Computed values

Calculations on a (010)-oriented surface of orthorhombic SnSi₅ (Imm2, #44) (17.8 Å film, hydrogen-capped) with r²SCAN yield a conduction band minimum below the vacuum level of 3.65 eV. With rev-vdW-DF2, we obtain for yttrium-site hafnium in C14 YOs₂ (P6₃/mmc, #194) (1 in 12) (remark: doubtful: it includes the strain energy of another functional's geometry) a substitution energy of -0.12 eV. Calculations on bromine-site iodine in tetragonal cesium silver indium bromide (I4/mmm, #139) (1 in 18) with PBE yield a calculated max. energy gap near EF of 0.349 eV and a calculated highest occupied to lowest unoccupied eigenvalue gap of 0.299 eV. As measured, undoped Cs2AgInBr6 (Fm-3m) has an optical gap of 2.36 eV (powder, diffuse reflectance). Calculations on cubic Co₄AlGa₃ (Im-3m, #229) with PBE yield a ΔEf of -0.34 eV/atom. With PBE, we obtain for a neutral copper interstitial defect in triclinic InGa₃AlAs₅ (P1, #1) (30-atom cell) a largest displacement magnitude among host-lattice atoms of 0.070 angstrom. With PBEsol, we obtain for a (111)-oriented surface of cubic strontium fluoride (6.6 Å film) an E_vac − E_VBM of 7.72 eV. As measured, SrF2 (Fm-3m) has an ionisation energy of 10.96 eV (printed as work function, counted from valence band top). Calculations on tetragonal Ca₂Au₂Pb (P4/mbm, #127) with PBEsol yield an a of 7.925 angstrom, a cell parameter along the c axis of 3.866 angstrom, a crystal density of 9.319 g cm⁻³, a mean NN distance of 2.933 angstrom and a minimum distance between any two atoms of 2.782 angstrom. As measured, it has a = 8.038, c = 3.825 Å (293 K, diffraction). With PET-OMat-S (machine-learned potential), we obtain for the (11-20) surface of Ga4AlP2As3 (R3m) (3.9 Å film) a surface energy γ of 0.51 J/m2. With HSE06, we obtain for a (001)-oriented surface of alpha-cristobalite silicon dioxide (P4₁2₁2, #92) (8.9 Å film) an E_vac − E_VBM of 9.35 eV. Measurements on SiO2 (amorphous) find an ionisation energy of 9.4 eV. Calculations on trigonal Ge₁₅Si (P3m1, #156) with PBE yield an a of 4.058 angstrom and a cell parameter along the c axis of 26.61 angstrom. With MACE-MPA-0 (machine-learned potential), we obtain for the (001) surface of Cu (Fm-3m) (8.9 Å film) a surface energy γ of 1.42 J/m2. As measured, Cu (Fm-3m) has a mean surface energy of 1.65 J/m² (solid-vapour). With PBE, we obtain for rhombohedral In₂GaAlO₆ (R3, #146) an a of 5.281 angstrom and a cell parameter along the c axis of 13.92 angstrom. Calculations on trigonal PbSi₅C₆ (P3m1, #156) with HSEsol yield a calculated max. energy gap near EF of 0.956 eV and a calculated highest occupied to lowest unoccupied eigenvalue gap of 0.956 eV. With PBEsol, we obtain for a (100)-oriented surface of monoclinic Ru₃RhCo₂Al₆ (P2/m, #10) (18.6 Å film) a surface energy γ of 2.56 J/m2. Calculations on a neutral germanium vacancy defect (6-fold site) in gamma-germanium(IV) nitride (28-atom cell) with PBE yield an average outward movement of the atoms coordinating the defect site of 0.130 angstrom and a largest displacement magnitude among host-lattice atoms of 0.134 angstrom. Calculations on indium-site lead in cubic AuInGa (F-43m, #216) (1 in 8) with PBEsol yield a substitution energy of 0.47 eV. Calculations on hexagonal LiPt₂Sn (P6₃/mmc, #194) with PBE yield a V/N of 18.1 Å³ per atom. With AM05, we obtain for a (100)-oriented surface of tetragonal LiBeAs (P4/nmm, #129) (7.5 Å film) an E_vac − E_VBM of 4.09 eV. With LDA, we obtain for a sheet of trigonal HfSeTe (P3m1, #156) (1 layer) (remark: doubtful: it includes the strain energy of another functional's geometry) a ΔEf of -1.00 eV/atom. Calculations on the (110) surface of SrCaSbI (P4/mmm) (6.6 Å film) with WC (remark: doubtful: it includes the strain energy of another functional's geometry) yield a surface energy γ of 0.26 J/m2. Calculations on a neutral oxygen interstitial defect in PbCl2-type calcium fluoride (24-atom cell) with PBEsol yield a largest displacement magnitude among host-lattice atoms of 0.807 angstrom. Calculations on rhombohedral SrCaSTe (R3m, #160) with PBE+D3(BJ) (remark: doubtful: it includes the strain energy of another functional's geometry) yield a ΔEf of -1.97 eV/atom. Calculations on orthorhombic TaCo₃Al₂ (Pmma, #51) with MACE-MPA-0 (machine-learned potential) yield a K0 of 205 GPa. With PBEsol, we obtain for nitrogen-site boron (site 1 of 2) in orthorhombic Hf₄CN₃ (Cmmm, #65) (16.7% B) a mean density of states in a window of roughly ±0.4 eV centred on EF of 0.228 states/eV per atom.